{"formula": "Al3BP2As2", "sg": "Pmm2", "xc": "PBEsol", "formation energy per atom [eV atom⁻¹]": -0.26}
{"formula": "PNO2Br6", "sg": "C2/m", "xc": "r²SCAN+D3(BJ)", "remark": "doubtful", "reciprocal of the direction-averaged inverse hole effective mass [m₀]": 1.879}
{"formula": "GaB2P3", "sg": "Imm2", "xc": "PET-MAD-S 1.6 (machine-learned potential)", "compression modulus [GPa]": 131}
{"formula": "B3 aluminum arsenide", "experiment": "bulk modulus = 78.1 GPa", "xc": "AFQMC", "compression modulus [GPa]": 79}
{"formula": "Ag8SF6", "sg": "R-3", "case": "biaxial ε_∥ = +1%, (10-10) plane", "xc": "PET-MAD-S 1.6 (machine-learned potential)", "remark": "without LO-TO splitting", "maximum zone-center phonon frequency (no LO-TO splitting) [cm⁻¹]": 348}
{"formula": "PdGa2S4 (palladium gallium sulfide)", "sg": "C2/m", "xc": "LDA", "volume [Å3/atom]": 19.5}
{"formula": "half-Heusler TaFeSb", "sg": "F-43m", "case": "+2.4% biaxial strain in the (111) plane, other dimensions held", "experiment": "unstrained TaFeSb (F-43m): band gap = 0.53 eV (room-temperature FTIR reflectance)", "xc": "HSE06", "calculated band-gap energy [eV]": 1.55}
{"formula": "B4P2AsSb", "sg": "R3m", "case": "P = 6 GPa", "xc": "optB88-vdW", "calculated E_g^dir [eV]": 1.801}
{"formula": "AlGa2P2Sb", "sg": "Cm", "xc": "AM05", "formation energy per atom [eV atom⁻¹]": -0.30}
{"formula": "Zr2SSe3", "sg": "P-1", "xc": "rVV10", "remark": "doubtful", "average electron effective mass [m₀]": 0.41}
{"formula": "NbSbP2O10", "sg": "P4mm", "case": "biaxial ε_∥ = +1.6%, (001) plane", "xc": "PBEsol", "remark": "without LO-TO splitting", "maximum zone-center phonon frequency (no LO-TO splitting) [cm⁻¹]": 1103}
{"formula": "FeNi2HgN (iron nickel mercury nitride)", "sg": "P4/mmm", "case": "in the FeNi2ZnN lattice", "xc": "LDA", "magnetic moment [μ_B/atom]": 0.36}
{"formula": "intermetallic LaY2Cd", "sg": "Pmm2", "xc": "MS-PBEl", "remark": "doubtful: it includes the strain energy of another functional's geometry", "formation energy per atom [eV atom⁻¹]": -0.09}
{"formula": "BaSrBiI (barium strontium bismuth iodide)", "sg": "R3m", "xc": "optB88-vdW", "compression modulus [GPa]": 22}
{"formula": "ScAgSe2 (scandium silver selenide)", "sg": "P3m1", "xc": "r²SCAN", "average electron effective mass [m₀]": 0.89}
{"formula": "Rb4HgP2 (rubidium mercury phosphide)", "sg": "R-3m", "xc": "r²SCAN+SOC", "reciprocal of the direction-averaged inverse hole effective mass [m₀]": 2.054}
{"formula": "BaCu2S2 (barium copper sulfide)", "sg": "I41/amd", "xc": "r²SCAN", "remark": "without LO-TO splitting", "maximum zone-center phonon frequency (no LO-TO splitting) [cm⁻¹]": 394}
{"formula": "Cd4MgSe5 (cadmium magnesium selenide)", "sg": "I-4m2", "case": "in the Cd4MgS5 lattice", "xc": "TASK", "calculated E_g^dir [eV]": 2.659}
{"formula": "intermetallic Ta4Cr3", "sg": "I4/mmm", "xc": "HSE06", "calculated band-gap energy [eV]": 0.00}
{"formula": "Nb2Mo2CN3", "sg": "P2/m", "xc": "PBEsol", "lowest Γ-point phonon frequency excluding acoustic modes (imaginary reported as negative) [cm⁻¹]": 178.0, "e-ph coupling constant": 0.228, "electron mean free path (EMFP) at 300 K [nm]": 11.03}
{"formula": "CV2", "sg": "P-3m1", "experiment": "CV2 (Pbcn): volume = 10.99 Å³/atom (diffraction)", "xc": "AM05", "volume [Å3/atom]": 10.6}
{"formula": "CrB-type niobium monoboride", "case": "biaxial ε_∥ = +1.5%, (010) plane", "xc": "HSE06", "remark": "without LO-TO splitting", "maximum zone-center phonon frequency (no LO-TO splitting) [cm⁻¹]": 559}
{"formula": "HfNb2WO10 (hafnium niobium tungsten oxide)", "sg": "P4mm", "xc": "PET-OMat-S (machine-learned potential)", "volume [Å3/atom]": 14.9}
{"formula": "Na2ZnSnSe4", "sg": "I-42m", "xc": "PET-OMat-S (machine-learned potential)", "compression modulus [GPa]": 30}
{"formula": "TiSiC2", "sg": "R3m", "xc": "PET-OMAD-S (machine-learned potential)", "Voigt–Reuss–Hill shear modulus [GPa]": 69.54, "Young's modulus (Voigt–Reuss–Hill average) [GPa]": 184.8, "elastic tensor component C11 [GPa]": 318.7, "elastic tensor component C12 [GPa]": 104.5, "elastic tensor component C13 [GPa]": 106.0, "elastic tensor component C33 [GPa]": 346.6}
{"formula": "intermetallic Ir3Pb2Al", "sg": "P4/mmm", "case": "in the Ir3Ga2Al lattice", "xc": "AM05", "calculated band-gap energy [eV]": 0.00}
{"formula": "V10CuAg", "sg": "C2/m", "xc": "HSE06", "density of electronic states g(E) within roughly 0.4 eV on either side of the Fermi level [states/eV per atom]": 0.647, "Voigt–Reuss–Hill shear modulus [GPa]": 55.67, "Young's modulus (Voigt–Reuss–Hill average) [GPa]": 151.8, "frequency of the highest optical mode at Γ in the computed cell [cm⁻¹]": 317.7, "ν (Hill average)": 0.363, "aggregate compressional wave velocity V_P [km/s]": 6.062}
{"formula": "GeSe2O6", "sg": "P21/c", "case": "biaxial ε_∥ = -0.5%, (100) plane", "experiment": "unstrained GeSe2O6 (α, monoclinic, P21/c): density = 4.336 g/cm³ (single crystal, X-ray density from lattice parameters)", "xc": "r²SCAN", "unit cell dimension a [Å]": 5.069, "unit-cell parameter b [Å]": 6.845, "lattice parameter c [Å]": 8.786, "density [g/cc]": 4.290, "mean NN distance [Å]": 1.734, "min. O–1NN distance [Å]": 1.710}
{"formula": "ZrO2 (zirconia)", "sg": "C2/m", "experiment": "ZrO2 (P21/c): volume = 11.73 Å³/atom (298 K, diffraction)", "xc": "r²SCAN+rVV10+SOC", "volume [Å3/atom]": 14.8}
{"formula": "K2HSCl", "sg": "P21/m", "xc": "r²SCAN", "remark": "doubtful", "reciprocal of the direction-averaged inverse hole effective mass [m₀]": 2.063}
{"formula": "EuGe2-type barium disilicide", "xc": "SCAN+rVV10", "density of electronic states g(E) within roughly 0.2 eV on either side of the Fermi level [states/eV per atom]": 0.269, "average Fermi velocity [10⁵ m/s]": 5.726}
{"formula": "Rb2NaKH4 (rubidium sodium potassium hydride)", "sg": "Cmmm", "xc": "revPBE0", "compression modulus [GPa]": 11}